- WZrO$_4$ (Pc): SCAN (remark: doubtful: it includes the strain energy of another functional's geometry) formation energy -2.72 eV/atom
- Ti$_2$TaHf$_3$N$_6$ (C2/m): PBEsol formation energy -1.81 eV/atom
- HfN (P-6m2): LDA formation energy -1.74 eV/atom [measured: HfN (Fm-3m): formation enthalpy -369.2 kJ/mol (298.15 K)]
- Sr2ZrTiO6 (Amm2): PBE (remark: doubtful: it includes the strain energy of another functional's geometry) formation energy -3.18 eV/atom
- Mg$_3$PAs (Pmm2): PBEsol formation energy -0.55 eV/atom
- HgO (F-43m): r2SCAN formation energy -0.23 eV/atom [measured: HgO (yellow, Pnma): formation enthalpy -90.21 kJ/mol (298 K)]
- NbMoS$_4$ (Cmmm): PBEsol formation energy -0.77 eV/atom
- LiSn2Si4 (Amm2): SevenNet-l3i5 (machine-learned potential) (remark: doubtful: it includes the strain energy of another functional's geometry) formation energy 0.19 eV/atom
- norsethite MgBaC$_2$O$_6$ (R-3m): LAK formation energy -2.41 eV/atom [measured: formation enthalpy -2351 kJ/mol (powder, 298.15 K, temperature dependence of the solubility product)]
- In$_5$BP$_6$ (Cm): LDA (remark: doubtful: it includes the strain energy of another functional's geometry) formation energy -0.14 eV/atom
- delta-titanium hydride: PBEsol formation energy -0.59 eV/atom [measured: formation enthalpy -144 kJ/mol (cubic, 298 K)]
- rock-salt silicon carbide (Fm-3m): revTPSS formation energy 0.26 eV/atom [measured: SiC (cubic, beta, F-43m): formation enthalpy -65.3 kJ/mol (298.15 K)]
- ordered W$_{0.25}$Mo$_{0.75}$S$_3$, sheet: PBEsol formation energy -0.17 eV/atom
- TaLi$_2$SbO$_6$ (R3): PBE formation energy -2.15 eV/atom
- ordered In$_{0.25}$Ga$_{0.75}$S (P3m1): SevenNet-0+D3(BJ) (machine-learned potential) formation energy -0.68 eV/atom
- SnCuO$_2$ (Imma): PBE+D3(BJ) formation energy -0.81 eV/atom
- Sn$_2$NaAs$_2$ (R-3m): r2SCAN+rVV10 formation energy -0.33 eV/atom
- ReMgSr$_2$S$_6$ (Fm-3m), I4/mmm before relaxation: PBEsol formation energy -1.04 eV/atom
- ordered Mg$_{0.5}$Zn$_{0.5}$O (Cm): LDA formation energy -2.19 eV/atom
- Al$_2$YLaO$_6$ (P-3m1): r2SCAN formation energy -3.47 eV/atom
- LiBPbO$_4$ (I-4): SevenNet-0 (machine-learned potential) formation energy -1.68 eV/atom
- SnZnCu$_2$S$_3$Se (P1), ordered, space group P1, 42% unlike pairs: r2SCAN formation energy -0.55 eV/atom
- Ba2TiSnO6 (P4/mmm): PBEsol formation energy -2.76 eV/atom
- ordered AlAs$_{0.25}$Sb$_{0.75}$ (R3m): PBEsol formation energy -0.16 eV/atom
- ordered Sr$_{0.5}$Ca$_{0.5}$RuO$_3$ (P4/mmm): PBE formation energy -1.74 eV/atom
- CaNiPI (R3m): PBE formation energy -0.77 eV/atom
- WNb5 (P2/m): MACE-MPA-0 (machine-learned potential) formation energy -0.01 eV/atom
- Sc2Te3 (R-3m): PBE+D3(BJ) formation energy -1.18 eV/atom
- Ni$_2$ZrSrSb$_2$ (R3m): MS2 (remark: doubtful: it includes the strain energy of another functional's geometry) formation energy -0.68 eV/atom
- Ca2AlTaO6 (P4/mmm): PBE (remark: doubtful: it includes the strain energy of another functional's geometry) formation energy -2.97 eV/atom
- GaAgSeS (I2$_1$2$_1$2$_1$): LAK (remark: doubtful: it includes the strain energy of another functional's geometry) formation energy -0.66 eV/atom
- Ge3Si3N8 (R3): LDA (remark: doubtful: it includes the strain energy of another functional's geometry) formation energy -0.89 eV/atom